Computed values

| Crystal | Symmetry | observed | Method | Remark | top zone-centre optical mode [cm^-1] |
|---|---|---|---|---|---|
| MgZn4Te5 | I-4 | - | HSEsol | without LO-TO splitting | 259 |
| Te2Se | R3m | - | HSE06+D3 | without LO-TO splitting | 218 |
| LiGaAs4 | P41 | - | r2SCANh | without LO-TO splitting | 461 |
| Ti5WO13 | P-1 | - | HSE06 | without LO-TO splitting | 1000 |
| Rb2TaNbO6 | I4mm | - | r²SCAN | without LO-TO splitting | 879 |
| Hf3(CN2)F10 | C2/m | - | r2SCANh | without LO-TO splitting | 2250 |
| Bi2Ge3Te6 | R-3m | - | r2SCAN+rVV10 | without LO-TO splitting | 160 |
| Hg3BeS4 | I-42m | - | r²SCAN | without LO-TO splitting | 488 |
| NaReO4 | Cmcm | - | r2SCANh | without LO-TO splitting | 1037 |
| beta-NiNb2O6 | - | NiNb2O6 (columbite, orthorhombic, Pbcn): highest zone-centre phonon = 882 cm⁻¹ (powder, 300 K, micro-Raman) | r2SCAN+U | without LO-TO splitting | 867 |
| NbO(PO4) | Cc | - | r²SCAN | without LO-TO splitting | 1157 |
| MgCdSi2P4 | Pc | - | HSEsol | without LO-TO splitting | 513 |
| BaYHfN3 | C2/c | - | HSEsol | without LO-TO splitting | 749 |
| MoO2 | P31m | MoO2 (monoclinic, P21/c): highest zone-centre phonon = 740 cm⁻¹ (film, Raman spectroscopy) | HSE06 | without LO-TO splitting | 783 |
| NaScTi2O6 | R3 | - | PBE0 | without LO-TO splitting | 696 |
| CdTiO3 | Pmc21 | CdTiO3 (R-3): highest zone-centre phonon = 694 cm⁻¹ (powder, Raman spectroscopy) | r2SCANh | without LO-TO splitting | 802 |
| KNbO2F2 | Ama2 | - | r²SCAN | without LO-TO splitting | 868 |
| ZnIn3AsSe4 | P1 | - | r2SCAN+rVV10 | without LO-TO splitting | 234 |
| TlTaO3 | Pm-3m | - | r2SCANh | without LO-TO splitting | 439 |
| InSb2S4Cl | C2/m | - | r2SCAN+rVV10 | without LO-TO splitting | 326 |
| Sb2SiO5 | Cmc21 | - | r2SCANh | without LO-TO splitting | 1051 |
| SiO2 | I-42d | SiO2 (rutile (stishovite), P42/mnm): highest zone-centre phonon = 967 cm⁻¹ (Raman scattering) | r²SCAN | without LO-TO splitting | 1131 |
| CaAl2O4 | R3 | - | r²SCAN | without LO-TO splitting | 968 |
| CaHgO2 | R-3m | - | r2SCAN0 | without LO-TO splitting | 700 |